DFT results

CaNi4O8 (space group R-3m) was studied in hybrid DFT (HSE06), where its calculated largest energy gap near the Fermi level equals 1.502 eV, its calculated gap between the highest occupied and lowest unoccupied levels equals 1.502 eV and its max. atomic spin moment ms equals 1.695 μ_B. Within DFT-PBEsol, monoclinic InGa5P6 (space group No. 6) is found to have a calculated largest energy gap near the Fermi level of 1.324 eV and a calculated gap between the highest occupied and lowest unoccupied levels of 1.324 eV. Within DFT (r2SCAN), the neutral V_Zn defect (site 5 of 6) in trigonal ordered Cd0.25Zn0.75S0.75Se0.25 (space group No. 156) (48 atoms/cell) (remark: doubtful: the moment doesn't fit the electron count, so bands are partly filled on this k-mesh) is found to have a calculated largest energy gap near the Fermi level of 1.596 eV and a calculated gap between the highest occupied and lowest unoccupied levels of 0.000 eV. tetragonal In6P2As3Sb (space group No. 115) was studied in HISS, where its calculated largest energy gap near the Fermi level equals 0.839 eV and its calculated gap between the highest occupied and lowest unoccupied levels equals 0.839 eV. trigonal ordered In0.5Al0.5As0.5Sb0.5 (space group No. 156) was studied in PBE0-1/3, where its calculated largest energy gap near the Fermi level equals 1.571 eV and its calculated gap between the highest occupied and lowest unoccupied levels equals 1.571 eV. Within DD-r2SCANH, the neutral V_N defect (next to 4 B) in tetragonal AlBN2 (space group No. 115) (32 atoms/cell) is found to have a calculated largest energy gap near the Fermi level of 1.326 eV and a calculated gap between the highest occupied and lowest unoccupied levels of 0.000 eV. titanite-type CaGe2O5 (space group No. 15) was studied in r2SCAN+D3(BJ)-ATM, where its calculated largest energy gap near the Fermi level equals 3.543 eV and its calculated gap between the highest occupied and lowest unoccupied levels equals 3.543 eV. The neutral Cu_Se defect in tetragonal Cs4KCuO2Se (space group No. 123) (36 atoms/cell) was studied in DD-r2SCANH (remark: doubtful: the step to a band edge, which was taken from another method's bands, may not hold here), where its calculated largest energy gap near the Fermi level equals 1.839 eV. Within hybrid DFT (HSE06), La substituting for Y in Y2MnS4 (space group I41/amd) (1 in 8) is found to have a calculated largest energy gap near the Fermi level of 2.180 eV, a calculated gap between the highest occupied and lowest unoccupied levels of 2.180 eV, a total magnetic moment per cell of 20 μ_B and a max. atomic spin moment ms of 4.550 μ_B. trigonal CsMnBiCl6 (space group No. 149) was studied in DFT (LDA), where its calculated largest energy gap near the Fermi level equals 2.594 eV and its calculated gap between the highest occupied and lowest unoccupied levels equals 2.594 eV. The Al_Cd defect (site 2 of 2) in orthorhombic CdTe (space group No. 59) (on 1 of 12 sublattice sites) was studied in DFT (LDA), where its calculated largest energy gap near the Fermi level equals 0.620 eV and its calculated gap between the highest occupied and lowest unoccupied levels equals 0.000 eV. In experiments on undoped CdTe (F-43m), the band gap is 1.51 eV (single crystal, 300 K, optical absorption). Within HISS, monoclinic Sc4Al3N7 (space group No. 8) is found to have a calculated largest energy gap near the Fermi level of 2.245 eV and a calculated gap between the highest occupied and lowest unoccupied levels of 2.245 eV. Within HISS, the Na_Li defect in cubic LiCu3TiTe4 (space group No. 215) (on 1 of 4 sublattice sites) is found to have a calculated largest energy gap near the Fermi level of 2.076 eV and a calculated gap between the highest occupied and lowest unoccupied levels of 2.076 eV. Experimentally, undoped LiCu3TiTe4 (P-43m) has a band gap of 1.34 eV (powder, diffuse reflectance). The As_Si defect (site 5 of 6) in triclinic Sn2Ge2Si3 (space group No. 1) (on 1 of 12 sublattice sites) was studied in hybrid DFT (HSE06), where its calculated largest energy gap near the Fermi level equals 0.452 eV and its calculated gap between the highest occupied and lowest unoccupied levels equals 0.000 eV. Within BEEF-vdW, stannite MgCu2SnS4 (remark: doubtful: the result may have an error that comes from the set-up or the analysis) is found to have a calculated largest energy gap near the Fermi level of 0.647 eV. Experimentally, it has a band gap of 1.6 eV. triclinic AgGa2S3I (space group No. 1) was studied in HISS, where its calculated largest energy gap near the Fermi level equals 2.582 eV and its calculated gap between the highest occupied and lowest unoccupied levels equals 2.582 eV.